Computed values

formula  space group  system  theory  result  experiment
configuration 395829 of the B–N–H defect in Si (1 B, 1 N and 2 H introduced, 1 Si removed)  -  -  Ours   (PBEsol)  energy relative to the initial configuration -0.25 eV  -
tetragonal BeLi₂O₂  I-42d  -  DFT-r2SCAN  volume 7.7 Å3/atom  -
monoclinic Rh₂SmCa₂  C2/m  (001)-oriented surface  PET-MAD  non-dissociative N₂ adsorption energy for structures optimised and evaluated with a machine-learning interatomic potential -0.56 eV  -
monoclinic WSi₂O₇  P2  -  r2SCAN+rVV10  calculated lowest direct bandgap 3.68 eV  -
Ir/GaP(110)  -  -  DFT-PBEsol  work per unit area to separate the interface into two free surfaces 5.75 J/m²; interface slope parameter S 0.083  -
rhombohedral RhCu₃Cl₆  R3  point defect Hᵢ  the study of a defect (r2SCAN, against HSE06's band edges)  ΔHf of the defect at EF = E_VBM + Eg/2 in its most favorable growth limit 1.26 eV  -
cubic Rh₃Ti  Pm-3m  (111)-oriented surface  DFT-r2SCAN  electron work function 4.64 eV  -
2H-MnBaO₃  P6₃/mmc  -  r2SCAN+U  largest local moment 2.54 μ_B; μ0M 0.00 T; magnetic energy difference ΔE = E_other − EFM (lowest-energy other order) -106.4 meV per magnetic atom  ordered moment 1.31 μB (for Mn, 1.7 K, neutron powder diffraction)
tetragonal ZrSiO₄  I4₁/amd  (100)-oriented surface  r2SCAN+rVV10  ionization energy (IE) calculated with a semilocal XC functional 8.18 eV; semilocal EA 2.91 eV  -
NaCl-type ZrAs  -  -  DFT-r2SCAN  volume 20.3 Å3/atom  ZrAs (P63/mmc): volume 20.16 Å³/atom (diffraction)
hexagonal Re₂C  P6₃/mmc  (10-10)-oriented surface  PET-MAD, on a structure that it relaxed and DFT didn't  ΔE_ads of H* (MLFF energy, MLFF-optimised geometry) -0.86 eV; ΔE_ads of N* (MLFF energy, MLFF-optimised geometry) -1.35 eV; ΔE_ads(H*) − ΔE_ads(N*) (MLFF energies, MLFF-optimised structures) 0.50 eV  -
trigonal ScCuSe₂  P3m1  -  HSE06+D3  volume 20.1 Å3/atom  -
rhombohedral WTi₂B₆  R-3m  -  DFT-r2SCAN  crystal density 7.47 g/cm3; formation energy ΔEcp relative to the most competing phases 37 meV atom⁻¹; cohesive energy per atom 6.87 eV atom⁻¹; N(EF) 0.25 per eV per atom  -
Pd₃Zn/Ru(0001) under −2% strain at 285 °C  -  -  Ours   (PBE)  lowest ΔE for place exchange with the second layer 1.49 eV; E_ads(CO) -1.45 eV; adsorbate–substrate stretch frequency of on-top CO 426 cm^-1; C-O stretch freq. (CO, top site) 2056 cm^-1  -
Y2SbTe  P4/mmm  (110) surface  DFT-r2SCAN  surface energy per unit area 0.52 J/m²  -
fluorite-type LaH2  Fm-3m  (110) surface  DFT-PBE  surface energy per unit area 0.83 J/m²  -
hexagonal ZnKSb  P-6m2  -  r2SCAN+rVV10  heat of formation -0.49 eV atom⁻¹  -
tetragonal W₂ThO₈  I-4  -  rev-vdW-DF2  magnetization M 0.00 μB/atom  -
BaCuTeF  P4/nmm  -  DFT-r2SCAN  magnetization M 0.00 μB/atom  -
rhombohedral BiLuCl₆  R-3  -  r2SCAN+rVV10  heat of formation -1.90 eV atom⁻¹  -
cubic Pd₂LuCa  Fm-3m  -  DFT-PBE  volume 21.0 Å3/atom  -
MgO: MgO with 1 B, 1 C and 1 H added, and 1 O removed, in charge state +2, structure fa5d37  -  -  Ours   (PBEsol)  energy relative to the initial configuration -2.22 eV  -
MgPb  P4/mmm  (101) surface  RPBE  RPBE adsorption energy of H 0.26 eV; adsorption energy of CO calculated with the RPBE functional -0.17 eV; RPBE adsorption energy of H relative to that of CO 0.43 eV  -
CsCl-type RuSi  Pm-3m  compare: structure  DFT (LDA)  calculated LDA band gap 0.00 eV  RuSi (P213): band gap 0.31 eV (activated resistivity)